Calculated properties

Compound  Space group  Case  Functional  Remark  Result  experiment
GaBr2I  P-1  at 2 GPa  PET-OMat-S+D3(BJ) (machine-learned potential)  -  lowest zone-centre optic mode frequency (negative when imaginary) 41.26 cm^-1  -
Cd5S4Te  I-4m2  -  r2SCAN meta-GGA  -  formation energy per atom -0.75 eV atom⁻¹  -
HgCuLiSiS4  I-4, tetragonal  -  DFT (PBEsol)  -  calculated direct band gap 0.995 eV  -
ordered Mg0.8Zn0.2O  Immm, orthorhombic  at 4 gigapascals  DFT (PBEsol)  -  volume 9.2 A^3/atom  -
L12 Mn3Ge  Pm-3m, cubic  +1.2% [001] uniaxial strain  LAK  -  electronic DOS in a window of about ±0.2 eV centered on the Fermi energy 0.989 states/eV per atom; mean Fermi speed 3.695 10⁵ m/s; spin polarisation near the Fermi level -63.07 %; largest single-site spin moment (m_max) 3.915 μ_B  unstrained Mn3Ge (Pm-3m): ordered moment = 0.87 μB (powder, for Mn, saturation magnetisation per Mn)
In2Sc2YN5  Cm, monoclinic  +3% equibiaxial strain in (001)  r2SCAN meta-GGA  -  volume 13.0 A^3/atom  -
Ga2Ni8NbTi  P-1, triclinic  -  r2SCAN meta-GGA  -  volume 11.9 A^3/atom  -
TiGe  Cmcm, orthorhombic  -  r2SCAN meta-GGA  -  mass density 6.263 g/cm^3; mean distance to the closest neighbouring atom 2.560 angstrom; a 3.620 angstrom; unit-cell parameter b 9.565 angstrom; lattice parameter c 3.691 angstrom; mean bond length between the Ti site and its 7 nearest neighbours 2.681 angstrom  TiGe (orthorhombic, Pmm2): density = 5.86 g/cm³
RbNaMg2As2  P4mm  -  DFT (PBEsol)  -  formation energy per atom -0.62 eV atom⁻¹  -
ε-InSe  P-6m2, hexagonal  +2.4% [0001] uniaxial strain  HSE06+D3  without LO-TO splitting  top zone-centre optical mode 230 cm^-1  unstrained InSe (P-6m2): highest zone-centre phonon = 226 cm⁻¹ (Raman scattering)
PtLaZn  P4/nmm, tetragonal  -  MACE-MPA-0 (machine-learned potential)  -  volume 22.0 A^3/atom  -
thortveitite (Sc2Si2O7)  C2/m  +2.4% biaxial strain in the (001) plane, other dimensions held  SevenNet-l3i5 (machine-learned potential)  -  total energy per atom referenced to zero strain 14.47 meV per atom; mean biaxial stress (tension positive) 7.779 GPa  -